DFT-PBE run on alpha-CsCl, -0.75% biaxial strain in the (111) plane (remark: without LO-TO splitting) finished: top optical phonon = 80 cm-1; vs expt.: CsCl (Pm-3m): highest zone-centre phonon 101 cm⁻¹ (film, far-infrared transmission)
PET-MAD-S 1.6 (machine-learned potential) run on InGaPSb (Pmm2, no. 25), +0.8% biaxial strain in the (010) plane (remark: without LO-TO splitting) finished: top optical phonon = 299 cm-1
DFT-PBE run on In2PAs (P-4m2), +6.75% shear strain between [001] and [100] (remark: without LO-TO splitting) finished: top optical phonon = 293 cm-1
rigid-ion Morse (force field) run on tetragonal BaTiO3 (P4mm) (remark: doubtful; without LO-TO splitting) finished: top optical phonon = 644 cm-1; vs expt.: highest zone-centre phonon 515 cm⁻¹ (single crystal, Raman)
rigid-ion Morse (force field) run on TiSiO₄ (P2₁, no. 4) (remark: without LO-TO splitting) finished: top optical phonon = 1058 cm-1
PET-MAD-S 1.6 (machine-learned potential) run on 2H-Ag (remark: without LO-TO splitting) finished: top optical phonon = 160 cm-1
DFT-PBEsol run on SnSi₃C₄ (P4̄3m, no. 215), +0.5% biaxial strain in the (111) plane (remark: without LO-TO splitting) finished: top optical phonon = 775 cm-1
PET-MAD-S 1.6 (machine-learned potential) run on In₅NP₂As₂ (R3m, no. 160) (remark: without LO-TO splitting) finished: top optical phonon = 521 cm-1
MACE-MPA-0 (machine-learned potential) run on MgCd₂GeO₄ (P3m1, no. 156) (remark: without LO-TO splitting) finished: top optical phonon = 504 cm-1
DFT-PBE run on HfGeO₄ (Cmmm, no. 65) (remark: without LO-TO splitting) finished: top optical phonon = 774 cm-1
PET-OMAD-S+D3(BJ) (machine-learned potential) run on Ga₂TeSe (P3̄m1, no. 164), +2.4% biaxial strain in the (0001) plane (remark: without LO-TO splitting) finished: top optical phonon = 286 cm-1
PET-OMAD-S (machine-learned potential) run on YScInN₃ (P3m1, no. 156) (remark: without LO-TO splitting) finished: top optical phonon = 600 cm-1
PET-OMat-S (machine-learned potential) run on C15 ScAl₂, +4.5% biaxial strain in the (001) plane (remark: without LO-TO splitting) finished: top optical phonon = 414 cm-1
SevenNet-0 (machine-learned potential) run on HfTaO4 (P4/mmm) (remark: without LO-TO splitting) finished: top optical phonon = 573 cm-1
DFT (LDA) run on InLiO (P4/mmm, no. 123), +0.5% biaxial strain in the (001) plane (remark: without LO-TO splitting) finished: top optical phonon = 386 cm-1
DFT-PBE run on Cd₂Hg₂S₃Se (P3m1, no. 156) (remark: without LO-TO splitting) finished: top optical phonon = 270 cm-1
MACE-MPA-0 (machine-learned potential) run on PdCdInZn (P4mm, no. 99) (remark: without LO-TO splitting) finished: top optical phonon = 168 cm-1
PET-MAD-S 1.6 (machine-learned potential) run on Ag₃SBr (R3, no. 146) (remark: without LO-TO splitting) finished: top optical phonon = 275 cm-1
DFT-PBEsol run on CuPt-ordered GaAlAs₂ (remark: without LO-TO splitting) finished: top optical phonon = 358 cm-1
MACE-MPA-0 (machine-learned potential) run on Ti₃Ir₃Ge₂Si (P3, no. 143) (remark: doubtful; without LO-TO splitting) finished: top optical phonon = 388 cm-1
DFT-r2SCAN run on B2 TiOs (Pm-3m) (remark: without LO-TO splitting) finished: top optical phonon = 230 cm-1
DFT-PBE run on MgCuO₂ (P6̄m2, no. 187) (remark: without LO-TO splitting) finished: top optical phonon = 510 cm-1
PBE+D3(BJ) run on matlockite-type BiOBr, +2.4% biaxial strain in the (001) plane, other dimensions held (remark: without LO-TO splitting) finished: top optical phonon = 433 cm-1
DFT-PBE run on SrNi₂As₂ (I4/mmm, no. 139), +3% biaxial strain in the (001) plane (remark: without LO-TO splitting) finished: top optical phonon = 207 cm-1
PET-MAD-S 1.6 (machine-learned potential) run on Ta3VSe10 (P-4) (remark: without LO-TO splitting) finished: top optical phonon = 349 cm-1
DFT-PBE run on GaAlSb₂ (P4̄m2, no. 115), -2% biaxial strain in the (001) plane (remark: without LO-TO splitting) finished: top optical phonon = 326 cm-1
DFT-PBEsol run on TaMoC₂ (P4/mmm, no. 123) (remark: without LO-TO splitting) finished: top optical phonon = 612 cm-1
DFT-PBE run on CdZnS₂ (P4̄m2, no. 115), -3% uniaxial strain along [100] (remark: without LO-TO splitting) finished: top optical phonon = 299 cm-1
DFT (LDA) run on B20 CoGe (P213), at 5 GPa (remark: without LO-TO splitting) finished: top optical phonon = 313 cm-1
MACE-MPA-0 (machine-learned potential) run on Al₂InGaSe₆ (R3, no. 146) (remark: without LO-TO splitting) finished: top optical phonon = 254 cm-1
MACE-MPA-0 (machine-learned potential) run on Ni₅Au₂ (C2/m, no. 12) (remark: without LO-TO splitting) finished: top optical phonon = 211 cm-1
DFT (LDA) run on Al2NP (P-6m2) (remark: without LO-TO splitting) finished: top optical phonon = 752 cm-1